{"formula": "cubic ruthenium monosilicide", "sg": "F-43m, no. 216", "xc": "PET-OMat-S (machine-learned potential)", "total energy with respect to the P213 structure [meV/atom]": 922.0}
{"formula": "cubic CuCoW6", "sg": "Pm-3, no. 200", "xc": "MS2", "net magnetization [μ_B/atom]": 0.25}
{"formula": "hexagonal MoTiTe4", "sg": "P-6m2, no. 187", "case": "under uniaxial strain of +2% in the [1-100] direction, other dimensions fixed", "xc": "LDA", "density of states within about 0.2 eV of the Fermi energy [states/eV per atom]": 0.332}
{"formula": "tetragonal ordered In0.5Al0.5P", "sg": "P-4m2, no. 115", "case": "+1% axial strain in the [001] direction", "xc": "PBEsol", "mean atomic volume [Å3/atom]": 22.8}
{"formula": "rhombohedral ordered Sr0.5Ca0.5O", "sg": "R-3m, no. 166", "xc": "LDA", "calculated direct gap Eg,dir [eV]": 3.350}
{"formula": "monoclinic WNb3Si2", "sg": "C2, no. 5", "xc": "PET-MAD-S 1.6 (machine-learned potential)", "E_f [eV/atom]": -0.51}
{"formula": "Gd3Ir4As4", "sg": "I-43m", "xc": "PBE+U", "E_f [eV/atom]": -0.56}
{"formula": "hexagonal ordered AlSe0.5S0.5", "sg": "P-6m2, no. 187", "case": "(0001) in-plane biaxial strain of +2.4%", "xc": "GLLB-SC", "calculated E_gap [eV]": 2.12}
{"formula": "orthorhombic PdFe4", "sg": "Fmmm, no. 69", "xc": "MACE-MPA-0 (machine-learned potential)", "E_f [eV/atom]": 0.06}
{"formula": "trigonal nickel monoaluminide", "sg": "P-3m1, no. 164", "xc": "r2SCAN+rVV10", "mean atomic volume [Å3/atom]": 12.5, "measured": "NiAl (Pm-3m): volume = 11.96 Å³/atom (diffraction)"}
{"formula": "cubic lead titanium oxide", "case": "input space group Pmmm, No. 47", "xc": "PBEsol", "remark": "doubtful; without LO-TO splitting", "top zone-centre optical mode [cm⁻¹]": 487, "measured": "PbTiO3 (tetragonal, P4mm): highest zone-centre phonon = 794 cm⁻¹ (single crystal, A1(LO3) mode, Raman)"}
{"formula": "VNbC2", "sg": "P-6m2", "case": "on the lattice of TaNbC2", "xc": "PBEsol", "basal-plane ρλ [10⁻¹⁶ Ω m²]": 11.42, "ρ0 × λ (∥ c) [10⁻¹⁶ Ω m²]": 6.087}